Calculated properties

* Fe9 Ni2 Pt1 in P4/mmm: DFT (PBEsol) net spin moment 2.11 μ_B/atom
* BaFeF4 in Cmc21: DFT (PBEsol) max. atomic spin moment ms 3.342 μB [measured: ordered moment = 4.1 μB (for Fe, 4.2 K)]
* ordered Ba0.5Sr0.5Al4 in Cmmm, +1.6% [100] uniaxial strain, lateral dimensions fixed: SevenNet-0 (machine-learned potential) (remark: without LO-TO splitting) highest optical phonon frequency at Γ 287 cm-1
* A15 Ta3Au: EAM (force field) (remark: without LO-TO splitting) highest optical phonon frequency at Γ 196 cm-1
* rock salt strontium telluride, -1.6% isotropic strain within the (001) plane: DFT-LDA (remark: without LO-TO splitting) highest optical phonon frequency at Γ 139 cm-1
* Ge1 Sb2 Se4, 2D slab: revPBE (remark: doubtful) E_vac − E_VBM 5.60 eV
* Ga1 In1 O3 in R32, -0.75% isotropic strain within the (10-10) plane: CHGNet 0.3.0 (machine-learned potential) cell volume per atom 11.5 Å3/atom [measured: unstrained Ga1 In1 O3 (P63/mmc): volume = 11.42 Å³/atom (diffraction)]
* ordered Mg0.5Zn0.5O in Cm, -1% isotropic strain within the (010) plane: rigid-ion Morse (force field) cell volume per atom 11.8 Å3/atom
* Mg1 S3 Ti1 in P1, +1.5% shear, axes [100] and [010]: HSE06 hybrid DFT (remark: doubtful: the differences between the cells may be largely numerical noise or rounding) theoretical minimum direct band gap 0.945 eV
* NbTiO4 in Cmmm: DFT (PBE) lowest zone-centre optic mode frequency (negative when imaginary) 117.3 cm-1
* Pb1 Si1 Sn2 in R3m: PET-OMat-S (machine-learned potential) (remark: without LO-TO splitting) highest optical phonon frequency at Γ 295 cm-1
* ferrous selenide (FeSe) in F-43m: rev-vdW-DF2 (remark: not the ground state) theoretical band gap 0.00 eV
* Ga2 O7 P1 Sc1 in Cm: DFT-LDA CBM effective mass 0.46 m0
* SrZrPd2Bi2 in R3m: PET-OMAD-S (machine-learned potential) cell volume per atom 24.8 Å3/atom
* B2 C1 La1 Rh2 in I4/mmm, with the lattice vectors of LaNi2B2C: DFT (PBEsol) N(E) within ~0.2 eV of EF 0.346 states/eV per atom
* TiSiO4 in Pmma: PET-OMat-S (machine-learned potential) cell volume per atom 20.8 Å3/atom